| crystal | space group | case | method | result | expt. |
|---|---|---|---|---|---|
| BaSrCo4C4 | I422 | on the lattice of SrCaCo4C4 | r2SCAN | average nearest-neighbor distance ⟨dNN⟩ 2.034 angstrom; mean bond length between the Ba site and its 16 nearest neighbours 3.097 angstrom | - |
| Hf4 Mn1 | Ibam | - | PET-OMat-S (machine-learned potential) | minimum optical phonon frequency ω_min at the Γ point (imaginary modes negative) 42.28 cm^-1 | - |
| Hg6 Se5 Te1 | P1 | - | HSE12s | calculated Eg^dir 1.073 eV | - |
| NbRh3B | Pm-3m | - | vdW-DF2 | average volume per atom 14.9 A^3/atom | - |
| Ba2 Lu1 O6 W1 | P4/mmm | - | PBEsol | D(E) averaged from about 0.2 eV below to about 0.2 eV above EF 0.278 states/eV per atom; modulus of rigidity (Hill average) 86.52 GPa; Hill-averaged Young's modulus 218.0 GPa; stiffness matrix element C11 309.3 GPa; stiffness matrix element C12 71.20 GPa; stiffness matrix element C13 73.80 GPa | - |
| NaLuSe2 | R-3m | on the lattice of NaGdSe2 | HSE06 | calculated band-gap energy 3.06 eV | - |
| phosphonium bromide (PH₄Br) | P4/nmm | - | r²SCAN+D3(BJ) | calculated band-gap energy 4.67 eV | - |
| beta-Ge3N4 | P63/m | - | HSE06+BSE | index of refraction at 589 nm (excitons included) 2.206 | Ge3N4 (Fd-3m): refractive index = 2.4 (Brillouin scattering combined with laser ultrasonics) |